Calculated properties

Formula; Space group; System; Theory; Calculated band gap [eV]; experiment
PbSnO3 (lead metastannate); R-3; uniaxial [1-100] strain of +4.5%, laterally clamped; HSE; 4.00; unstrained PbSnO3 (Fd-3m): band gap 2.8 eV (powder, UV-vis diffuse reflectance)
PtCoCu2Al6; P3m1; -; GGA-PBEsol; 0.00; -
Co3PtGe4; C2/m; on the lattice of Co3NiGe4; HSE; 0.00; -
Ga13C2; R-3m; -; HSE; 0.00; -
Ba2TiPbO6; P4/mmm; -; HSE; 1.04; -
Ni2GaSnAl; P2/m; -; HSE; 0.00; -
ordered HgSe0.5Te0.5; R3m; -; B1WC; 0.00; -
Mn3Bi; Cmcm; -; r²SCAN; 0.00; -
Sr2MgH6; P-3m1; uniaxial [11-20] strain of +2%, laterally clamped; HSE; 3.63; -
C8H8O2Se2; P-1; in the C8H8O2S2 lattice; rVV10; 0.81; -
Li2InGaSe4; I-42m; -; DD-RSH-CAM; 2.00; -
Hf4AuHgC2; P-6m2; -; HSE; 0.00; -
Ta2TiNb12; I4/m; uniaxial strain ε = -1.5% along [001]; HSE; 0.00; -
ordered Ta3W0.5Mo0.5; I4/mmm; -; r²SCAN; 0.00; -
Fe3Cu4; R3; in the Fe3Ni4 lattice; PBEsol+DMFT; 0.00; -
Ga3AlPAs3; Pmm2; -; HSE; 1.91; -
Hf2Ge; I4/mcm; uniaxial strain ε = -1.5% along [110]; HSE; 0.00; unstrained Hf2Ge (I4/mcm): band gap 0 eV (metallic, no gap)
CaIrO3-type magnesium metasilicate; -; -; HSE; 7.04; MgSiO3 (enstatite, Pbca): band gap 8.8 eV (300 K, normal-incidence specular reflectance)
Ti6NbAl5; Cmmm; -; HSE; 0.00; -
β-tungsten; -; uniaxial strain ε = -1% along [111]; OFR2; 0.00; unstrained W (β, Pm-3n): band gap 0 eV (a metal, no gap)
YPt2B2C (yttrium platinum borocarbide); I4/mmm; uniaxial strain ε = +2% along [001]; HSE; 0.00; unstrained YPt2B2C (LuNi2B2C type, I4/mmm): band gap 0 eV (a metal, no gap)
SrAu2SnSe4; I222; -; HSE; 1.59; -
1T-TiSe2; P-3m1; +1.5% uniaxial strain along [11-20], other dimensions held; HSE06+D3(BJ); 0.00; unstrained TiSe2 (1T, normal state (1x1x1), P-3m1): band gap 0.07 eV (300 K, earlier equilibrium experiments)
Ag8Ga; I4/mmm; -; r2SCAN+rVV10; 0.00; -
Cu6BiSbSe8; Amm2; +2.4% (001) biaxial strain; PBEsol+DMFT; 0.00; -
Cd2Zn5S4Se3; R3m; -; GGA-PBEsol; 0.74; -
cubic niobium-tin; -; -; v2-sregTM; 0.00; band gap 0 eV (A15, a metal, no gap)
TaVSi2As2; P4mm; -; r²SCAN; 0.00; -
Zr4RuAlC2; P-6m2; 12 GPa; SCAN; 0.00; -
Ti3VS3Se5; P3m1; uniaxial strain ε = +1.5% along [1-100]; PBEsol+DMFT; 0.00; -
MnPdS2; R-3m; -; MVS; 0.00; -
In3IrO6; R-3; -; r²SCAN; 0.23; -